* Nb4Te7S (P3m1): r2SCAN+D3(BJ) (remark: doubtful: the cells may differ in a second way, such as a distortion that only some of them made, so their differences needn't come from the stated change) cell length c 6.476 angstrom
* lead(II,IV) oxide (P42/mbc), tellurium dopant on a lead site (Te(Pb)) (3-fold site), 1 in every 12 substituted: r2SCAN cell length c 6.829 angstrom, mean dopant-site bond length (CN = 3) 1.944 angstrom, volumetric strain based on volume per atom -0.307 %
* Sb2SSe2 (R3m), Cl substituting for S, 1 in 7: r2SCAN+D3(BJ) (remark: doubtful) cell length c 28.78 angstrom, mean dopant-site bond length (CN = 3) 3.014 angstrom, volumetric strain based on volume per atom 3.386 %
* ScCoSn4 (Fmmm), zinc dopant on a cobalt site (Zn(Co)), 1 in every 4 substituted: r2SCAN cell length c 12.86 angstrom, mean dopant-site bond length (CN = 8) 2.892 angstrom, volumetric strain based on volume per atom 2.660 %
* Li8TaO6 (R-3), sulfur dopant on an oxygen site (S(O)), dopant: S, 16.7%: r2SCAN cell length c 16.15 angstrom, mean dopant-site bond length (CN = 7) 2.372 angstrom, volumetric strain based on volume per atom 15.46 %
* Co2AgSn4 (C2/m): r2SCAN cell length c 9.390 angstrom, crystallographic density D_x 8.491 g/cm³, mean distance to the closest neighbouring atom 2.618 angstrom, avg. distance from Ag to its 8 NNs 2.866 angstrom
* PrAlGe (I41md): PBEsol (remark: doubtful) cell length c 14.79 angstrom; vs measured: a = 4.25, c = 14.623 Å (295 K, powder X-ray diffraction)
* Au6Si (R-3): PBEsol cell length c 3.005 angstrom, crystallographic density D_x 17.05 g/cm³, avg. distance from Si to its 8 NNs 2.673 angstrom
* Au2Ag4In3Sn (Amm2): r2SCAN (remark: doubtful) cell length c 14.85 angstrom
* cinnabar CdTe (P3121), Ni substituting for Cd, 16.7% Ni: PBEsol cell length c 9.962 angstrom, mean dopant-site bond length (CN = 4) 2.531 angstrom, volumetric strain based on volume per atom -6.261 %
* α-cristobalite GeO2 (P41212), Br substituting for O, 1 in 16: PBEsol cell length c 7.654 angstrom, mean dopant-site bond length (CN = 2) 2.597 angstrom, volumetric strain based on volume per atom 15.04 %
* tantalum arsenide (I41md), cadmium dopant on a tantalum site (Cd(Ta)), dopant: Cd, 25%: r2SCAN cell length c 12.15 angstrom, mean dopant-site bond length (CN = 6) 2.736 angstrom, volumetric strain based on volume per atom 6.843 %
* TiSe2O6 (R3), vanadium dopant on a titanium site, 1 in every 4 substituted: r2SCAN+D3(BJ) (remark: doubtful) cell length c 18.32 angstrom
* ferroelectric lithium tantalate, tellurium dopant on a tantalum site (Te(Ta)), dopant: Te, 25%: r2SCAN (remark: doubtful) cell length c 13.90 angstrom
* Pd9AgSn2 (P4/mmm), copper dopant on a palladium site (Cu(Pd)) (site 2 of 4), 1 in every 18 substituted: r2SCAN cell length c 11.98 angstrom, mean dopant-site bond length (CN = 12) 2.802 angstrom, volumetric strain based on volume per atom -0.571 %
* Co2P (P-62m), Au substituting for Co (4-fold site), 1 in 18: PBEsol cell length c 3.344 angstrom, mean dopant-site bond length (CN = 4) 2.427 angstrom, volumetric strain based on volume per atom 3.595 %
* TiC2O6 (P21/c), boron dopant on a carbon site (B(C)), dopant: B, 25%: HSE06 (remark: doubtful: two programs disagree under PBEsol) cell length c 7.059 angstrom
* BaCaPt2Ga2 (P-3m1), magnesium dopant on a calcium site (Mg(Ca)), 1 in every 4 substituted: r2SCAN (remark: doubtful) cell length c 8.037 angstrom
* copper(II) oxide (P42/mmc), palladium dopant on a copper site (Pd(Cu)), dopant: Pd, 25%: r2SCAN cell length c 5.175 angstrom, mean dopant-site bond length (CN = 4) 2.032 angstrom, volumetric strain based on volume per atom 4.116 %
* Ti5Se4 (I4/m), Na substituting for Ti (7-fold site), 20% Na: r2SCAN cell length c 3.627 angstrom, mean dopant-site bond length (CN = 7) 2.918 angstrom
* chalcopyrite AGSe, tellurium dopant on a gallium site (Te(Ga)), dopant: Te, 25%: HSE06 cell length c 11.83 angstrom, mean dopant-site bond length (CN = 4) 2.782 angstrom, volumetric strain based on volume per atom 5.336 %
* Cr2Se3 (P-31c), Co substituting for Cr (site 2 of 3), 1 in 16: r2SCAN (remark: doubtful: the run may have ended in a false, metastable or unconverged electronic or spin state) cell length c 11.65 angstrom, mean dopant-site bond length (CN = 6) 2.478 angstrom, volumetric strain based on volume per atom -1.510 %
* O1-nickel dioxide, beryllium dopant on a nickel site (Be(Ni)), 1 in every 9 substituted: r2SCAN+D3(BJ) (remark: doubtful) cell length c 4.231 angstrom
* Rb2TeBr4I2 (I4/m): HSE06 (remark: doubtful) cell length c 11.61 angstrom
* Cs4AsI (R-3m), germanium dopant on an arsenic site (Ge(As)), 1 in every 4 substituted: r2SCAN (remark: doubtful) cell length c 30.36 angstrom
* CsNa2CuO2 (Fmmm): HSE06 (remark: doubtful: two programs disagree under PBEsol) cell length c 10.19 angstrom
* BaLaMn2S5 (P4/mmm), phosphorus dopant on a sulfur site (P(S)) (site 2 of 2), 1 in every 20 substituted: r2SCAN (remark: not the ground state) cell length c 9.185 angstrom, mean dopant-site bond length (CN = 2) 2.347 angstrom, volumetric strain based on volume per atom 0.005 %
* ErAgTe2 (P-421m): PBEsol (remark: doubtful) cell length c 4.736 angstrom
* SrZnC2O6 (R-3), selenium dopant on an oxygen site (Se(O)), 1 in every 24 substituted: HSE06 cell length c 17.18 angstrom, mean shortest interatomic distance from the doping site 1.877 angstrom, volumetric strain based on volume per atom 4.930 %
* LaLuCu2O2Se2 (P4mm), phosphorus dopant on an oxygen site (P(O)), 1 in every 8 substituted: r2SCAN cell length c 8.780 angstrom, mean dopant-site bond length (CN = 4) 2.614 angstrom, volumetric strain based on volume per atom 4.670 %
* beta-arsenic tritelluride (R-3m), yttrium dopant on a tellurium site (Y(Te)) (3-fold site), 1 in every 21 substituted: r2SCAN+D3(BJ) (remark: doubtful) cell length c 29.87 angstrom
* Na3InCl6 (R-3), Br substituting for Cl, 1 in 18: HSE06 (remark: doubtful: two programs disagree under PBEsol) cell length c 17.98 angstrom